DFT results

Task: estimate the GGA-PBEsol result for Sc2V11Ni3 in P4/mmm.
Answer: mean atomic volume 13 Å³/atom

Task: estimate the r²SCAN result for TiGaAl2 in I4/mmm.
Answer: mean atomic volume 16 Å³/atom

Task: estimate the r²SCAN result for Sr2HgGe in Fm-3m.
Answer: mean atomic volume 30 Å³/atom

Task: estimate the r2SCAN+rVV10 result for Nb3Te4 in P63/m.
Answer: mean atomic volume 26 Å³/atom
In experiments on Nb3Te4 (P63/m), the volume is 25.69 Å³/atom (diffraction).

Task: estimate the vdW-DF-cx result for RhTe2 in C2/m.
Answer: mean atomic volume 24 Å³/atom
When RhTe2 (Pa-3) is measured, the volume is 22.27 Å³/atom (diffraction).

Task: estimate the HSE06 result for Bi12GeO20 in I-4.
Answer: mean atomic volume 17 Å³/atom
In the lab, Bi12GeO20 (I23) shows a volume of 15.82 Å³/atom (diffraction).

Q: What does r²SCAN give for Ni2FeS3 in Pmmn?
A: The mean atomic volume is 17 Å³/atom.

Task: estimate the r2SCAN+rVV10 result for Tl2ReTcSe4 in R-3.
Answer: mean atomic volume 25 Å³/atom